Simulation summary

| formula | space group | case | theory | result | observed |
|---|---|---|---|---|---|
| WMoTe4 | R3m | - | GW (G₀W₀@HSE06) | calculated min. direct gap 1.537 eV | - |
| C$_2$HgN$_2$ | No. 122 | at 1.5 GPa | rVV10 | volume per atom 18.5 Å^3/atom | C2HgN2 (I-42d) at ambient pressure: volume 20.90 Å³/atom (diffraction) |
| Zn4SeSPo2 | I-4 | +3% uniaxial strain along [110], other dimensions held | DFT-PBEsol | strain energy 6.154 meV/atom; axial stress under uniaxial loading (tensile positive) 2.530 GPa | - |
| ordered TaSi$_{0.75}$Ge$_{0.25}$ | No. 12 | - | OFR2 | DOS near E$_F$ (about ±0.2 eV) 0.381 states/eV per atom | - |